vdW-DF3-opt2 gives Ba2O11Te2V2 (No. 11) a cell length a of 7.460 Å, a lattice parameter b of 7.664 Å, a c of 9.552 Å and a β of 93.57 degrees.
In experiments on CdO3Te (Pnma), a = 7.458, b = 14.522, c = 11.046 Å (293 K, diffraction, on the paper's own axes). DFT (PBEsol) predicts that β-CdO3Te (No. 62) has a cell length a of 7.379 Å, a lattice parameter b of 14.439 Å and a c of 11.025 Å.
In experiments on GeS3Sn (P21/c), b = 10.22, c = 6.873 Å (on the paper's own axes). BEEF-vdW predicts that GeS3Sn (No. 14) has a cell length a of 7.743 Å, a lattice parameter b of 10.966 Å, a c of 6.957 Å and a β of 105.64 degrees.
As measured, B6Yb (Pm-3m) has a = 4.147 Å (single crystal, nominal composition, not analysed). r2SCAN0 predicts that B6Yb (No. 221) has a cell length a of 4.125 Å.
Measurements on BFeO4Pb (Pnma) find a = 6.984, b = 5.974, c = 8.345 Å (diffraction, on the paper's own axes). revPBE gives BFeO4Pb (No. 62) a cell length a of 7.554 Å, a lattice parameter b of 6.075 Å and a c of 8.446 Å.
In the lab, GeMg2 (Fm-3m) shows a = 6.39 Å. rVV10 predicts that cubic GeMg2 has a cell length a of 6.432 Å.
BLYP predicts that SrGeO3 (Pm-3m) has a cell length a of 3.897 Å.
In the lab, BaO4W (I41/a) shows a = 5.614, c = 12.715 Å (tetragonal). RPBE predicts that tetragonal BaO4W has a cell length a of 5.773 Å and a c of 13.174 Å.
When InSc3 (P63/mmc) is measured, a = 6.421 Å (Ni3Sn type). revTPSS predicts that hexagonal InSc3 has a cell length a of 6.362 Å and a c of 5.163 Å.
Measurements on NiS5Ta2 (Cmcm) find a = 3.415, b = 12.146, c = 15.097 Å (orthorhombic, earlier experimental structure determination, on the paper's own axes). r2SCAN+rVV10 gives NiS5Ta2 (No. 63) a cell length a of 3.415 Å, a lattice parameter b of 12.221 Å and a c of 15.107 Å.
As measured, NaNO2 (Imm2) has a = 3.518, b = 5.382, c = 5.535 Å (120 K, on the paper's own axes). rev-vdW-DF2 gives NaNO2 (Imm2) a cell length a of 3.523 Å, a lattice parameter b of 5.434 Å and a c of 5.547 Å.
Experiment gives AlCo (Pm-3m) a = 2.862 Å (CsCl type). revPBE predicts that beta-AlCo has a cell length a of 2.868 Å.
In experiments on CuGaS2 (I-42d), a = 5.356, c = 10.483 Å. vdW-DF2 predicts that chalcopyrite CuGaS2 (I-42d) has a cell length a of 5.536 Å and a c of 10.921 Å.
When BaCrO4 (Pnma) is measured, a = 9.103, b = 5.526, c = 7.337 Å (diffraction, on the paper's own axes). DFT-LDA predicts that BaCrO4 (No. 62) has a cell length a of 8.942 Å, a lattice parameter b of 5.332 Å and a c of 7.169 Å.
BLYP gives ZnMoO4 (P-1) a cell length a of 7.147 Å, a lattice parameter b of 8.610 Å, a c of 10.170 Å, an α of 99.84 degrees, a β of 105.84 degrees and an interaxial angle gamma of 102.39 degrees.
When Li2In2GeSe6 (Cc) is measured, a = 12.723, b = 7.453, c = 12.67 Å (single crystal, 296 K, single-crystal diffraction, on the paper's own axes). DFT (PBE) predicts that Li2In2GeSe6 (Cc) has a cell length a of 12.971 Å, a lattice parameter b of 7.616 Å, a c of 12.906 Å and a β of 109.87 degrees.